First-principles data

optB88-vdW predicts that Sb4TeS2 (space group R-3m) has a formation energy of -0.12 eV/atom.
r2SCAN predicts that Zn₃Nb₃N (space group Fd-3m) has a shear modulus of 110 GPa and a Young's modulus of 275 GPa.
r2SCAN gives CuPd₆Zr (space group P4/mmm) a bulk modulus of 179 GPa.
the study of a defect (r2SCAN+rVV10, against HSE06's band edges) predicts that Hᵢ in TbAs₃S₆ (space group P2₁/m) has a formation energy of interstitial H⁺ at the valence-band top of 0.17 eV and a defect's formation energy in mid-gap, under the growth that favours it of 0.84 eV.
r2SCAN predicts that AlRuO4 (space group P21/c) has a largest atomic moment of 1.40 μB, a magnetisation of 0.00 T and a lead of parallel spins over the best other order of -166 meV per magnetic atom.
Experiment gives InNbO4 (P2/c) a volume of 11.96 Å³/atom (diffraction). r2SCAN gives InNbO4 (space group C2/m) a volume of 14.3 Å³/atom.
r2SCAN+rVV10 gives ZrAg₃Te₄ (space group P-43m) a magnetic moment of 0.00 μB/atom.
HSE06 gives CsGaH3 (space group C2/m) a calculated band gap of 4.10 eV.
r2SCAN predicts that the (110) surface of FeSi2 (space group Cmce) (no spin) has a surface energy of 1.91 J/m2.
Experiment gives PtTe2 (P-3m1) a formation enthalpy of -14 kcal/mol (298 K). the RPA on formation and cohesion (on r2SCAN's orbitals) predicts that PtTe2 (space group P-3m1) has a formation energy by the RPA of -0.41 eV per atom and a cohesive energy by the RPA of 3.75 eV per atom.
r2SCAN predicts that Ag₈Sr₃ (space group Immm) has a density of 6.77 g/cm³, an energy above competing phases of 45 meV/atom, a cohesive energy of 2.78 eV/atom and a states at Fermi level of 0.36 per eV per atom.
r2SCAN gives stillwellite-type BaBAsO₅ a density of 4.57 g/cm³, an energy above competing phases of -17 meV/atom and a cohesive energy of 5.52 eV/atom.
r2SCAN+rVV10 gives ZnMg₂Te₃ (space group Cmc2₁) a bulk modulus of 42 GPa.
G0W0 from r2SCAN predicts that spinel Ga₂ZnO₄ (space group Fd-3m) has a calculated band gap by G0W0 of 5.00 eV.
r2SCAN predicts that the (001) Rh₃Ti₂Mg surface (space group P4/mmm) has a surface energy of 1.65 J/m2.
r2SCAN gives Hf7TaC8 (space group Fm-3m) a formation energy of -1.06 eV/atom.